Computed values

Within PBE0@PBE, KI (space group Fm-3m) is found to have a calculated band gap of 5.73 eV. Experiment gives it a band gap of 6.3 eV (direct).
rock-salt BaTe (space group Fm$\bar{3}$m, No. 225) was studied in GW (G₀W₀@PBE), where its calculated band gap equals 2.54 eV.
B2 RhAl (space group Pm$\bar{3}$m, No. 221) was studied in rev-vdW-DF2, where its calculated band gap equals 0.00 eV.
ZnTe was studied in r2SCAN+rVV10, where its calculated band gap equals 1.89 eV. Measurements on ZnTe (F-43m) find a band gap of 2.25 eV (zinc blende).
Within r2SCAN0, BeZnS2 (space group P-4m2) (+1% uniaxial strain along [100], other dimensions held) is found to have a calculated band gap of 5.03 eV.
wurtzite BP (space group P63mc) (-3.6% biaxial strain in the (11-20) plane) was studied in PBE (remark: doubtful: the gap is so narrow that the bands may be crossed or inverted), where its calculated band gap equals 0.11 eV. In the lab, unstrained BP (F-43m) shows a band gap of 2.0 eV (298 K).
Within optB88-vdW, ordered In$_{0.5}$Ga$_{0.5}$N (space group R$\bar{3}$m, No. 166) (uniaxial strain ∥ [0001]: +3%, transverse dimensions constant) is found to have a calculated band gap of 0.21 eV. As measured, In0.5Ga0.5N (alloy, wurtzite, P63mc) has a band gap of 1.75 eV (film, 295 K, optical absorption).
Within HSE06, Al4SbP3 (space group P-43m) is found to have a calculated band gap of 1.18 eV.